Sn6Si3Ge in R3m, No. 160 (uniaxial [11-20] strain of +1%, laterally clamped) was studied in DFT (r2SCAN) (remark: without LO-TO splitting), where its maximum zone-center phonon frequency (no LO-TO splitting) equals 359 1/cm. Within hybrid DFT (HSE06), ScInS2 in P6_3/mmc, No. 194 ((0001) biaxial strain, ε_∥ = -4.5%, ε_⊥ = 0) (remark: without LO-TO splitting) is found to have a maximum zone-center phonon frequency (no LO-TO splitting) of 414 1/cm. In the lab, NO2 (Im-3) shows a highest zone-centre phonon of 1724 cm⁻¹ (Raman). cubic nitrogen dioxide in Im-3, No. 204 was studied in DFT-LDA (remark: without LO-TO splitting), where its maximum zone-center phonon frequency (no LO-TO splitting) equals 1877 1/cm. SnSH2 in Cm was studied in r2SCAN+rVV10 (remark: doubtful: it relaxed to a cell whose proportions differ from the given one's by over 8%; without LO-TO splitting), where its maximum zone-center phonon frequency (no LO-TO splitting) equals 4370 1/cm. In3GaAlP5 in R3m, No. 160 was studied in GFN1-xTB (tight binding) (remark: without LO-TO splitting), where its maximum zone-center phonon frequency (no LO-TO splitting) equals 382 1/cm. Within MACE-MPA-0 (machine-learned potential), ZrTiLiIn in P4mm (remark: without LO-TO splitting) is found to have a maximum zone-center phonon frequency (no LO-TO splitting) of 386 1/cm. V3Pd2 in I4/mmm, No. 139 (cell parameters taken from V3Au2) was studied in hybrid DFT (HSE06) (remark: without LO-TO splitting), where its maximum zone-center phonon frequency (no LO-TO splitting) equals 314 1/cm. VAu7 in Fm-3m, No. 225 (cell parameters taken from VRh7) was studied in DFT (PBEsol) (remark: without LO-TO splitting), where its maximum zone-center phonon frequency (no LO-TO splitting) equals 303 1/cm. Within r2SCAN+D3(BJ)-ATM, Zn2CdTe3 in Cmc2_1, No. 36 (remark: without LO-TO splitting) is found to have a maximum zone-center phonon frequency (no LO-TO splitting) of 183 1/cm. SrZrN2 in P4/nmm, No. 129 (cell parameters taken from SrTiN2) was studied in DFT (r2SCAN) (remark: without LO-TO splitting), where its maximum zone-center phonon frequency (no LO-TO splitting) equals 872 1/cm. Na2CaCl4 in C2/m, No. 12 was studied in MACE-MPA-0 (machine-learned potential) (remark: without LO-TO splitting), where its maximum zone-center phonon frequency (no LO-TO splitting) equals 243 1/cm. A15 V3Sn in Pm-3n, No. 223 was studied in GAM (remark: without LO-TO splitting), where its maximum zone-center phonon frequency (no LO-TO splitting) equals 276 1/cm.